Calculated properties

PBEsol predicts that a (001) slab of silicon(IV) oxide (thickness ~9 Å, Se replacing the outermost O atoms) has an ionization potential of 6.33 eV.
PBEsol predicts that the orthorhombic zirconium titanium silicide ZrTiSi2(010) surface in Pmc21, orthorhombic (5.1 Å thick layer) has a work function of 3.98 eV.
PBE gives a neutral Nb-on-Ti antisite (site 4 of 4) in Ti2NbAlC2 in P3m1 (48-atom cell) a mean outward shift of the defect site's first shell of neighbours of 0.025 Å and a largest shift of a host atom of 0.034 Å.
SevenNet-l3i5 (machine-learned potential) predicts that rhombohedral magnesium zinc oxide Mg3Zn2O5 in R-3m, rhombohedral has an elastic constant C44 of 65.89 GPa.
As measured, Sb (rhombohedral, R-3m) has a work function of 4.6 eV. r2SCAN gives the (0001) surface of rhombohedral Sb in R-3m (18.4 Å film) a work function of 4.25 eV.
Experimentally, bulk CuGaTe2 (chalcopyrite, I-42d) has a band gap of 1.24 eV (direct). HSE06 predicts that the chalcopyrite copper gallium ditelluride(110) surface in I-42d, tetragonal (8.6 Å thick layer) has a theoretical smallest direct gap of 1.768 eV.
Experiment gives AlAs (zincblende, F-43m) an electron affinity of 3.5 eV (298 K). PBE gives the wurtzite aluminium arsenide(11-20) surface (16.2 Å thick layer) an electron affinity of 3.79 eV.
As measured, bulk Mg (P63/mmc) has a band gap of 0 eV (a metal, no gap). PBE gives the (0001) surface of hcp Mg in P63/mmc (10.3 Å film) a theoretical band gap of 0.00 eV.
PBE predicts that a (110) slab of molybdenum nickel silicide MoNiSi (slab thickness of about 10 Å, indexed in the ordered cell, Mo atoms nearest the surface replaced with V) has a density of states within about 0.2 eV of the Fermi level of 1.304 states/eV per atom, a spin polarisation near the Fermi level of 36.56 % and a largest spin moment on one atom of 1.645 μB.
PBEsol predicts that monoclinic lead zinc sulfide PbZnS2 in Cm, monoclinic has a shortest distance between two atoms of 2.237 Å.
PBEsol predicts that the rhombohedral AlBN2(11-20) surface in R3m, rhombohedral (11.4 Å thick layer) has a mean distance to the nearest neighbour of 1.558 Å, a distance between the film's outermost nuclei of 11.00 Å and a shortest distance between two atoms of 1.446 Å.
r2SCAN gives an atomically thin sheet of Sb2AsPO8 a mean distance to the nearest neighbour of 1.676 Å, a height between the outermost atoms of 3.221 Å, a lattice constant a of 4.847 Å, a lattice constant b of 6.844 Å, a mean distance from As to its 4 nearest neighbours of 1.694 Å and a mean distance from P to its 4 nearest neighbours of 1.541 Å.
r2SCAN predicts that the orthorhombic palladium nickel germanide PdNiGe2(100) surface in Pmn21, orthorhombic (3.5 Å thick layer) (remark: doubtful: it includes the strain energy of another functional's geometry) has a surface energy of 1.14 J/m².
PBEsol gives the rhombohedral tin silicide SnSi3(11-20) surface in R3m, rhombohedral (H-terminated 6.1 Å slab) an ionization potential of 4.73 eV.
PBEsol gives the orthorhombic tungsten iridium oxide WIrO4(010) surface in Cmmm, orthorhombic (10.0 Å thick layer) a work function of 4.78 eV.
rev-vdW-DF2 predicts that a neutral Cu interstitial (Cu_i) in trigonal MoSeTe in P-3m1, trigonal (cell size N_atoms = 24) has a theoretical widest gap near the Fermi level of 0.275 eV and a theoretical gap between filled and empty levels of 0.000 eV.
SCAN predicts that the ε-iron monosilicide(001) surface (6.6 Å thick layer) (remark: doubtful) has a work function of 4.65 eV.
WC predicts that the tetragonal barium magnesium silicide BaMgSi(100) surface in P4/nmm, tetragonal (9.2 Å thick layer) has a density of states within about 0.2 eV of the Fermi level of 0.250 states/eV per atom.
Experiment gives WSSe (alloy, P63/mmc) an optical gap of 1.77 eV (1 layer, micro-photoluminescence peak). LDA predicts that an atomically thin sheet of monoclinic WSSe in Cm, monoclinic (2L) has a theoretical smallest direct gap of 1.494 eV.
r2SCAN predicts that Ge3Si12P in P1 (middle pair) (remark: doubtful) has an interaction energy of the pair (negative for attraction) of -0.003 eV.
PBE predicts that the (100) surface of LiBeAs in P4/nmm (11.2 Å film) has an ionization potential of 4.12 eV.
PBEsol predicts that the tetragonal potassium lanthanum titanium oxide KLaTi2O6(100) surface in I-42m, tetragonal (10.9 Å thick layer) has an ionization potential of 6.20 eV.
LDA predicts that the (010) surface of InGa3AsPSb2 in Cm (8.4 Å film) has an electron affinity of 4.03 eV.
LDA gives trigonal Ag-In-Ga-Bi compound Ag9InGaBi in P3, trigonal a density of states within about 0.4 eV of the Fermi level of 0.305 states/eV per atom.